Computed values

TaNbS5 (space group Pm)
functional: LAK
density of states within about 0.2 eV of the Fermi energy: 0.507 states/eV per atom

K4ThO4 (space group C2/m)
functional: PBEsol
Debye temperature derived from elastic moduli: 246.4 K

InTe (space group Pm-3m), at 1.5 GPa
functional: PET-OMAD-S (machine-learned potential)
atomic volume: 26.3 Å3/atom
expt.: InTe (Fm-3m) at ambient pressure: volume 29.22 Å³/atom (diffraction)

Nb2NiAl3 (space group R-3m)
functional: r2SCAN
compression modulus: 170 GPa

BaAg2SnSe4 (space group P2)
functional: r2SCAN
remark: doubtful: the cells may differ in a second way, such as a distortion that only some of them made, so their differences needn't come from the stated change
total energy with respect to the I-42m-ordered phase: 103.7 meV atom⁻¹

NbMoAl6 (space group P4/mmm), -4.5% [001] uniaxial strain, lateral dimensions fixed
functional: HSEsol
theoretical band gap E_g: 0.00 eV

La3Pd4Cu4 (space group Immm), +1.5% uniaxial strain along [100]
functional: HSE06
density of states within about 0.4 eV of the Fermi energy: 0.357 states/eV per atom
energy relative to the unstrained structure: 1.125 meV atom⁻¹
stress along the uniaxial loading direction (positive for tension): 1.268 GPa

Pb4Sn3S2Te5 (space group Cm)
functional: PBEsol
atomic volume: 30.1 Å3/atom

BaMg2As2O8 (space group R-3)
functional: SevenNet-0 (machine-learned potential)
compression modulus: 56 GPa

Y2CoNi4Si3 (space group P-4m2), +2% uniaxial strain along [100]
functional: PBEsol
magnetic moment per atom: 0.21 μB per atom

In2GaBN4 (space group I-42m)
functional: PBEsol0
atomic volume: 11.2 Å3/atom

Na3AuTe2 (space group I4_132)
functional: SevenNet-0 (machine-learned potential)
longitudinal wave velocity of the polycrystalline aggregate: 2.098 km/s
transverse elastic wave velocity in the polycrystal: 1.081 km/s
Debye temperature derived from elastic moduli: 112.9 K

2H-YCuO2 (space group P6_3/mmc)
functional: PBEsol
remark: doubtful
conduction-band effective mass: 0.77 m0

aluminium nitride (AlN) (space group R3m)
functional: MVS
theoretical band gap E_g: 4.63 eV
expt.: AlN (hexagonal, P63mc): band gap 6.28 eV (0 K)

Ag4Co3IrTe8 (space group R-3m), (0001) plane strained biaxially by -2%
functional: r2SCAN+SOC
density of states within about 0.4 eV of the Fermi energy: 0.346 states/eV per atom

ZrW2MoSe3S5 (space group Pm), +0.5% uniaxial strain along [100]
functional: rev-vdW-DF2
atomic volume: 19.9 Å3/atom

TaSi (space group Cmmm)
functional: PBEsol
density of states within about 0.2 eV of the Fermi energy: 0.408 states/eV per atom
average Fermi velocity: 8.387 10⁵ m/s

VW3O8 (space group Immm), under uniaxial strain of -2.4% in the [001] direction
functional: HSE06
magnetic moment per atom: 0.08 μB per atom

lanthanum zirconium oxide (La2Zr2O7) (space group Fd-3m)
functional: PBEsol
atomic volume: 14.1 Å3/atom
expt.: volume 14.35 Å³/atom (diffraction)

Co5Mo3 (space group P4/mmm)
functional: LAK
remark: not the ground state; doubtful
density of states within about 0.2 eV of the Fermi energy: 0.628 states/eV per atom

Li9BiSb2 (space group Immm), (001) plane strained biaxially by +0.75%
functional: HSE06
unit cell dimension a: 4.683 Å
b-axis length: 6.602 Å
cell length c: 13.92 Å
calculated density: 3.975 g/cc
nearest-neighbor distance averaged over all atoms: 2.834 Å
smallest first-neighbour distance of lithium: 2.825 Å

C10H16N2S2 (space group P-1), under 1 GPa pressure
functional: r2SCAN+D3(BJ)
remark: doubtful: two programs disagree under rVV10
conduction-band effective mass: 2.27 m0

Mn6FeInO2 (space group Fm-3m)
functional: PBEsol
atomic volume: 12.0 Å3/atom

YWF6 (space group Fm-3m), +0.5% biaxial strain in the (001) plane
functional: r2SCAN
density of states within about 0.2 eV of the Fermi energy: 1.725 states/eV per atom
energy relative to the unstrained structure: 0.535 meV atom⁻¹
average in-plane normal stress (+ tensile, − compressive): 1.240 GPa

CoNiMn2 (space group P-6m2)
functional: LDA
theoretical band gap E_g: 0.00 eV

KV2S2O (space group P4/mmm), (001) plane strained biaxially by -0.8%
functional: HSE06
density of states within about 0.4 eV of the Fermi energy: 0.140 states/eV per atom
largest single-site spin moment (m_max): 1.804 Bohr magnetons
energy relative to the unstrained structure: 1.878 meV atom⁻¹
average in-plane normal stress (+ tensile, − compressive): -2.084 GPa

ScNiCr2O6 (space group R3)
functional: r2SCAN
atomic volume: 10.0 Å3/atom

Cs2FeBrF6 (space group I4/mmm), under uniaxial strain of -2.4% in the [110] direction
functional: MACE-MPA-0 (machine-learned potential)
atomic volume: 20.4 Å3/atom

Co3NiS6 (space group R-3)
functional: PET-OMat-S (machine-learned potential)
atomic volume: 14.9 Å3/atom

Fe2Pt4SeS3 (space group Cm)
functional: PET-OMat-S (machine-learned potential)
enthalpy of formation: -0.13 eV/atom

CoFe (space group P-3m1)
functional: LDA
remark: not the ground state
density of states within about 0.2 eV of the Fermi energy: 1.581 states/eV per atom
average Fermi velocity: 2.234 10⁵ m/s
spin polarization near the Fermi level: -9.65 %
largest single-site spin moment (m_max): 2.029 Bohr magnetons
expt.: CoFe (ordered CsCl type, Pm-3m): ordered moment 3.05 μB (for Fe, approximate)

Ba2La2Cu2Se3S3 (space group Pm), (001) plane strained biaxially by +1.5%
functional: PBEsol
energy relative to the unstrained structure: 3.790 meV atom⁻¹
average in-plane normal stress (+ tensile, − compressive): 1.519 GPa